DFT results

With r²SCAN, we obtain for Al2Ga2As3Sb in Fmm2 a lattice parameter a of 8.199 angstrom, a b of 8.202 angstrom, a length of lattice vector c of 11.57 angstrom, a theoretical density of 4.611 g/cm3, a mean NN distance of 2.482 angstrom and a mean Al–neighbor distance (4 nearest neighbors) of 2.509 angstrom.
With r2SCAN+D3(BJ), we obtain for SbNS2F6 in C2/m a lattice parameter a of 9.590 angstrom, a length of lattice vector c of 5.264 angstrom, a theoretical density of 3.185 g/cm3, a mean NN distance of 1.773 angstrom, a β angle of the conventional unit cell of 90.60 deg and a shortest F–neighbor distance in the first coordination shell of 1.892 angstrom. Experimentally, it has a = 9.74, b = 6.644, c = 5.334 Å (single crystal, 183.2 K, single-crystal X-ray diffraction, on the paper's own axes).
Calculations on In2ZnSiO6 in R-3 with r²SCAN yield a lattice parameter a of 5.263 angstrom, a length of lattice vector c of 12.96 angstrom, a theoretical density of 6.715 g/cm3 and a mean NN distance of 1.887 angstrom.
With PBEsol, we obtain for Ga3GdO6 in R3 (+2.4% uniaxial deformation along [0001]) a lattice parameter a of 5.187 angstrom, a length of lattice vector c of 14.00 angstrom, a theoretical density of 7.060 g/cm3, a mean NN distance of 1.973 angstrom, a shortest O–neighbor distance in the first coordination shell of 1.926 angstrom and a d_max from O to its first coordination shell of 2.202 angstrom.
With r²SCAN, we obtain for InLiSeTe in R3m a lattice parameter a of 4.365 angstrom, a length of lattice vector c of 21.73 angstrom, a theoretical density of 4.561 g/cm3 and a mean NN distance of 2.597 angstrom.
Calculations on Mg2Zn2S3Te in Amm2 with r²SCAN yield a lattice parameter a of 4.017 angstrom, a b of 8.122 angstrom, a length of lattice vector c of 11.47 angstrom, a theoretical density of 3.577 g/cm3, a mean NN distance of 2.426 angstrom and a shortest Zn–neighbor distance in the first coordination shell of 2.373 angstrom.
Calculations on ZrHfBa2O6 in P4/mmm (ε_biax = -0.8% in the (001) plane) with r²SCAN yield a lattice parameter a of 5.871 angstrom, a length of lattice vector c of 4.202 angstrom, a theoretical density of 7.341 g/cm3, a mean NN distance of 2.248 angstrom, a shortest Zr–neighbor distance in the first coordination shell of 2.089 angstrom and a d_max from Zr to its first coordination shell of 2.101 angstrom.
Calculations on lead dioxide (PbO2) in C2/m (3 GPa) with r²SCAN (remark: doubtful: two programs disagree under PBEsol) yield a lattice parameter a of 15.49 angstrom.
With r²SCAN, we obtain for PtNb in Pmma a lattice parameter a of 4.624 angstrom, a b of 2.789 angstrom, a length of lattice vector c of 5.032 angstrom, a theoretical density of 14.74 g/cm3, a mean NN distance of 2.789 angstrom and a shortest Pt–neighbor distance in the first coordination shell of 2.789 angstrom.
With r²SCAN, we obtain for Mo3TaTi in Fmm2 a lattice parameter a of 3.184 angstrom, a b of 4.577 angstrom, a length of lattice vector c of 22.15 angstrom, a theoretical density of 10.63 g/cm3, a mean NN distance of 2.701 angstrom and a mean Ti–neighbor distance (8 nearest neighbors) of 2.750 angstrom.
Calculations on Ru2Si in Fm-3m (at 12 GPa) with PBEsol yield a lattice parameter a of 5.484 angstrom, a theoretical density of 9.271 g/cm3, a mean NN distance of 2.375 angstrom, a shortest Si–neighbor distance in the first coordination shell of 2.375 angstrom, a d_max from Si to its first coordination shell of 2.375 angstrom and a dilatation ΔV/V of -4.454 %. In the lab, Ru2Si (orthorhombic, Pnma) at ambient pressure shows a density of 9.75 g/cm³.
With r²SCAN, we obtain for diamond cubic tin a lattice parameter a of 6.568 angstrom, a theoretical density of 5.565 g/cm3, a mean NN distance of 2.844 angstrom, a shortest Sn–neighbor distance in the first coordination shell of 2.844 angstrom and a d_max from Sn to its first coordination shell of 2.844 angstrom. In experiments on Sn (Fd-3m), a = 6.49 Å (293 K, semiconducting tin) and the density is 5.76 g/cm³ (grey, 298 K).
Calculations on silver chloride (AgCl) in P6_3mc with PBEsol yield a lattice parameter a of 4.198 angstrom, a length of lattice vector c of 6.677 angstrom, a theoretical density of 4.670 g/cm3 and a mean NN distance of 2.543 angstrom. When AgCl (cerargyrite, Fm-3m) is measured, the density is 5.56 g/cm³ (given as specific gravity).
With HSE06+D3, we obtain for fluorine (F) in R-3m (1 GPa) (remark: doubtful: two programs disagree under rVV10) a lattice parameter a of 3.042 angstrom, a length of lattice vector c of 10.65 angstrom, a mean NN distance of 1.388 angstrom, a shortest F–neighbor distance in the first coordination shell of 1.388 angstrom, a d_max from F to its first coordination shell of 1.388 angstrom and a dilatation ΔV/V of -10.01 %.
With r²SCAN, we obtain for anti-CdI2-type dititanium oxide a lattice parameter a of 2.953 angstrom, a length of lattice vector c of 4.810 angstrom, a theoretical density of 5.109 g/cm3, a mean NN distance of 2.139 angstrom, a shortest Ti–neighbor distance in the first coordination shell of 2.139 angstrom and a d_max from Ti to its first coordination shell of 2.139 angstrom. In the lab, it shows a = 2.96 Å (anti-CdI2 type, 298 K) and a density of 5 g/cm³ (hexagonal, X-ray density).
With PBEsol, we obtain for NaO2Cl in C2/c a lattice parameter a of 6.523 angstrom, a b of 6.450 angstrom, a length of lattice vector c of 6.447 angstrom, a theoretical density of 2.496 g/cm3, a mean NN distance of 1.783 angstrom and a β angle of the conventional unit cell of 117.5 deg. Experiment gives it b = 6.442 Å (diffraction, on the paper's own axes) and a density of 2.468 g/cm³.
Calculations on Cu2LuLaO2Se2 in P4mm with r²SCAN yield a lattice parameter a of 3.933 angstrom, a length of lattice vector c of 8.774 angstrom, a theoretical density of 7.721 g/cm3, a mean NN distance of 2.370 angstrom, a shortest Se–neighbor distance in the first coordination shell of 2.483 angstrom and a d_max from Se to its first coordination shell of 2.516 angstrom.
With r²SCAN, we obtain for InAlP2 in Pmm2 a lattice parameter a of 4.014 angstrom, a b of 4.014 angstrom, a length of lattice vector c of 17.08 angstrom, a theoretical density of 3.689 g/cm3 and a mean NN distance of 2.436 angstrom.
Calculations on tetradymite-type Sb2SeTe2 in R-3m (at 1 GPa) with r2SCAN+D3(BJ) yield a lattice parameter a of 4.173 angstrom, a length of lattice vector c of 29.82 angstrom, a theoretical density of 6.399 g/cm3, a mean NN distance of 2.971 angstrom, a shortest Sb–neighbor distance in the first coordination shell of 2.966 angstrom and a d_max from Sb to its first coordination shell of 2.991 angstrom. When Sb2SeTe2 (tetradymite type, R-3m) at ambient pressure is measured, a = 4.188, c = 29.937 Å.
Calculations on Mg2Zn3S3Te2 in R3m (+1% uniaxial strain along [1-100]) with HSE06 yield a lattice parameter a of 4.154 angstrom, a length of lattice vector c of 50.03 angstrom, a theoretical density of 4.001 g/cm3, a mean NN distance of 2.447 angstrom, a shortest Mg–neighbor distance in the first coordination shell of 2.470 angstrom and a d_max from Mg to its first coordination shell of 2.486 angstrom.
With HSE06, we obtain for PdCs2H2 in I4/mmm a lattice parameter a of 4.543 angstrom, a length of lattice vector c of 13.48 angstrom, a theoretical density of 4.466 g/cm3 and a mean NN distance of 2.294 angstrom.
With PBEsol, we obtain for Cd2MgS3 in Immm a lattice parameter a of 3.777 angstrom, a b of 5.340 angstrom, a length of lattice vector c of 11.33 angstrom, a theoretical density of 5.017 g/cm3 and a mean NN distance of 2.646 angstrom.
With r²SCAN, we obtain for ordered Sn0.0625Ge0.75Si0.1875 in P3m1 (ε_biax = -3% in the (0001) plane) a lattice parameter a of 3.889 angstrom, a length of lattice vector c of 26.67 angstrom, a theoretical density of 5.109 g/cm3, a mean NN distance of 2.407 angstrom, a shortest Si–neighbor distance in the first coordination shell of 2.384 angstrom and a d_max from Si to its first coordination shell of 2.412 angstrom.
With r²SCAN, we obtain for Heusler ScPd2Sn in Fm-3m a lattice parameter a of 6.539 angstrom, a theoretical density of 8.944 g/cm3, a mean NN distance of 2.832 angstrom, a shortest Sn–neighbor distance in the first coordination shell of 2.832 angstrom and a d_max from Sn to its first coordination shell of 2.832 angstrom. In the lab, it shows a = 6.502 Å (polycrystal, powder X-ray diffraction).
With r²SCAN, we obtain for CaO in P63/mmc a lattice parameter a of 3.307 angstrom, a length of lattice vector c of 5.803 angstrom, a theoretical density of 3.388 g/cm3, a mean NN distance of 2.398 angstrom, a shortest Ca–neighbor distance in the first coordination shell of 2.398 angstrom and a d_max from Ca to its first coordination shell of 2.398 angstrom. In the lab, CaO (Fm-3m) shows a density of 3.35 g/cm³ (theoretical density).
Calculations on hexagonal Mn3Ge (-0.75% uniaxial deformation along [0001]) with r²SCAN yield a lattice parameter a of 5.458 angstrom, a length of lattice vector c of 4.350 angstrom, a theoretical density of 7.027 g/cm3, a mean NN distance of 2.674 angstrom, a shortest Mn–neighbor distance in the first coordination shell of 2.674 angstrom and a d_max from Mn to its first coordination shell of 2.764 angstrom. As measured, unstrained Mn3Ge (D0_19, P63/mmc) has a = 5.347 Å (composition Mn3.4Ge).
Calculations on Ga3In2As2Sb3 in R3m (ε_biax = +0.5% in the (10-10) plane) with r²SCAN yield a lattice parameter a of 4.323 angstrom, a length of lattice vector c of 53.47 angstrom, a theoretical density of 5.465 g/cm3, a mean NN distance of 2.607 angstrom, a shortest Sb–neighbor distance in the first coordination shell of 2.652 angstrom and a d_max from Sb to its first coordination shell of 2.844 angstrom.
Calculations on β-bismuth tetratitanate (ε_biax = -2% in the (001) plane) with HSE06 yield a lattice parameter a of 14.42 angstrom, a b of 3.685 angstrom, a length of lattice vector c of 10.16 angstrom, a theoretical density of 6.459 g/cm3, a mean NN distance of 1.925 angstrom and a shortest Bi–neighbor distance in the first coordination shell of 2.127 angstrom. Measurements on unstrained Bi2Ti4O11 (C2/c) find a density of 6.1 g/cm³ (single crystal, pycnometric).
Calculations on Al2BP3 in Imm2 (ε_biax = +2.25% in the (001) plane) with PBEsol yield a lattice parameter a of 3.665 angstrom, a b of 11.18 angstrom, a length of lattice vector c of 5.151 angstrom, a theoretical density of 2.481 g/cm3, a mean NN distance of 2.130 angstrom and a shortest Al–neighbor distance in the first coordination shell of 2.344 angstrom.
With HSE06, we obtain for AlCdSiN3 in P2_1 (ε_biax = -1.5% in the (100) plane) a lattice parameter a of 5.581 angstrom, a b of 4.974 angstrom, a length of lattice vector c of 5.595 angstrom, a theoretical density of 5.235 g/cm3, a mean NN distance of 1.837 angstrom and a shortest Al–neighbor distance in the first coordination shell of 1.846 angstrom.
With r2SCAN+D3(BJ), we obtain for TiMo3S4Te4 in P3m1 (-1% uniaxial strain along [11-20]) a lattice parameter a of 3.383 angstrom, a length of lattice vector c of 26.41 angstrom, a theoretical density of 6.224 g/cm3, a mean NN distance of 2.540 angstrom, a shortest S–neighbor distance in the first coordination shell of 2.366 angstrom and a d_max from S to its first coordination shell of 2.463 angstrom.
With r²SCAN, we obtain for WMo3C4 in P-6m2 a lattice parameter a of 5.822 angstrom, a length of lattice vector c of 2.823 angstrom, a theoretical density of 10.41 g/cm3 and a mean NN distance of 2.190 angstrom.